First-principles data

- Eu2Co6Be9Si2 (europium cobalt beryllium silicide) (space group R-3m): DFT-PBE calculated bandgap 0.00 eV
- NaC (space group I41/acd): DFT-PBE volume per atom 18.1 Å³ per atom [observed: volume 18.12 Å³/atom (diffraction)]
- M'-O4TaY: PBE0 E_g (PBE0) 6.47 eV [observed: optical gap 5.1 eV (at an unstated temperature, from absorption and luminescence, on a powder)]
- MnFeF6 (manganese iron fluoride) (space group C2/c), element: Mn: r2SCAN+U+V mean r2SCAN linear-response U 6.11 eV, average metal–ligand intersite Hubbard V from linear response (r2SCAN) 1.52 eV
- hexagonal Na3P: hybrid DFT (HSE06) calculated bandgap 1.13 eV
- ScCrF5 (scandium chromium fluoride) (space group C2/c): a learned potential, harmonic, on a structure that the potential relaxed and DFT didn't frequency of the softest zone-centre optic mode with a machine-learning interatomic potential (negative when imaginary) 35 cm⁻¹, highest Γ-point phonon frequency without LO-TO splitting (machine-learning potential) 632 cm⁻¹, lowest phonon frequency at cell-doubling wavevectors from a machine-learning potential (negative if imaginary) -44 cm⁻¹, largest imaginary phonon frequency from a machine-learning potential (given as negative, 0 if none) -44 cm⁻¹, maximum phonon frequency (machine-learning potential) 684 cm⁻¹
- NaLa2NiO6 (space group R-3): r2SCAN+U mass density 6.22 g cm⁻³, decomposition energy ΔE_d (compound minus competing phases) 110 meV per atom, total DOS at the Fermi energy 0.45 per eV per atom
- BaCaB4O8 (space group P2): hybrid DFT (HSE06) calculated minimum vertical gap between the valence and conduction bands 6.59 eV
- AsO4V (space group I41md): r2SCAN+U mass density 5.37 g cm⁻³, decomposition energy ΔE_d (compound minus competing phases) 22 meV per atom
- intermetallic Lu2Mg17 (space group R-3m): DFT (r2SCAN) net spin moment 0.00 μB/atom
- intermetallic Sr3Ni4Pt2Zn6 (space group I4/mmm): r2SCAN+rVV10 incompressibility 88 GPa
- BBiPmRh6 (space group F-43m): DFT (r2SCAN) (remark: 4f moments left out) net spin moment 0.00 μB/atom
- Cl2Hg2P (space group C2/m): hybrid DFT (HSE06) calculated bandgap 2.56 eV
- CdClNZn (space group Pnma): DFT (r2SCAN) mass density 4.71 g cm⁻³, decomposition energy ΔE_d (compound minus competing phases) 76 meV per atom, atomization energy per atom 2.66 eV atom⁻¹
- BaNi3In5 (space group P6/mmm): DFT (r2SCAN) enthalpy of formation -0.34 eV atom⁻¹
- Nb3VS6 (niobium vanadium sulfide) (space group P6322): r2SCAN+rVV10 (remark: the magnetic order is undecided) net spin moment 0.00 μB/atom
- AsMg2PRb2 (space group P4mm): r2SCAN+rVV10 mass density 3.31 g cm⁻³, decomposition energy ΔE_d (compound minus competing phases) 2 meV per atom, atomization energy per atom 2.80 eV atom⁻¹
- hexagonal Ag2O (space group P-3m1): r2SCAN+D4 enthalpy of formation -0.08 eV atom⁻¹ [observed: Ag2O (Pn-3m): formation enthalpy -31.05 kJ/mol (298.15 K)]
- YCrO4 (space group I41/amd), double counting: following, kelvin: 600: PBEsol+DMFT at 600 K share of the density of states projected onto magnetic ions at the poorer edge of that gap 0.0 %
- Mn2O5Si (space group C2/c): r2SCAN+U enthalpy of formation -2.36 eV atom⁻¹
- FeHO2 (space group Pna21): DFT-PBE mass density 2.70 g cm⁻³, decomposition energy ΔE_d (compound minus competing phases) 71 meV per atom, atomization energy per atom 4.48 eV atom⁻¹ [observed: FeHO2 (goethite (α), Pnma): density 4.28 g/cm³]
- LiLuO4Si (space group I-4): DFT (r2SCAN) mass density 6.21 g cm⁻³, decomposition energy ΔE_d (compound minus competing phases) 131 meV per atom, atomization energy per atom 6.25 eV atom⁻¹
- AuSnF8 (gold tin fluoride) (space group C2/m): DFT (r2SCAN) net spin moment 0.00 μB/atom
- ScRhF6 (scandium rhodium fluoride) (space group R-3): DFT (r2SCAN) shear elastic modulus 30 GPa, E-modulus 65 GPa
- Co5O6 (cobalt oxide) (space group C2/m): r2SCAN+U+rVV10 calculated bandgap 0.00 eV
- CaSSeSr (space group P4/mmm): vdW-DF-cx volume per atom 26.3 Å³ per atom
- intermetallic HoRhSn (space group P-62m): DFT (r2SCAN) mass density 10.36 g cm⁻³, decomposition energy ΔE_d (compound minus competing phases) -90 meV per atom, total DOS at the Fermi energy 0.58 per eV per atom
- AcTaO4 (actinium tantalum oxide) (space group I41/a): an optimally tuned hybrid with spin-orbit coupling calculated bandgap 7.34 eV
- BF5V (space group C2/c): r2SCAN+U enthalpy of formation -3.02 eV atom⁻¹
- Zr3NiC4 (zirconium nickel carbide) (space group Immm): DFT (r2SCAN) mass density 6.82 g cm⁻³, decomposition energy ΔE_d (compound minus competing phases) 239 meV per atom, atomization energy per atom 7.04 eV atom⁻¹, total DOS at the Fermi energy 0.33 per eV per atom
- Tl3TaS4 (thallium tantalum sulfide) (space group R3c): DFT (r2SCAN) net spin moment 0.00 μB/atom
- Y2Pd3Te3 (yttrium palladium telluride) (space group Cc): r2SCAN+rVV10 enthalpy of formation -1.08 eV atom⁻¹